Simulation summary

We ran PBEsol+DMFT on tetragonal CrNi6Bi (#123) and found that its calculated energy gap is 0.0 eV.

When rhombohedral RuCo2Ni2Si10 (#160) (-3.6% biaxial strain in (0001), no Poisson relaxation) is calculated with HISS, the calculated energy gap is 0.0 eV.

We ran BLYP on tetragonal YbFe2Ge2 (#139) (spins antiparallel between neighbouring (110) planes) (remark: 4f levels left out) and found that its calculated energy gap is 0.0 eV. Experiment gives YbFe2Ge2 (I4/mmm) a band gap of 0 eV (a metal, no gap).

We ran HSE06 on Sb2O3 (P63mc) (at 4 GPa) and found that its calculated energy gap is 1.5 eV. Experimentally, Sb2O3 (Fd-3m) at ambient pressure has an optical gap of 4.0 eV (roughly, for indirect transitions, at an unstated temperature, by optical measurements).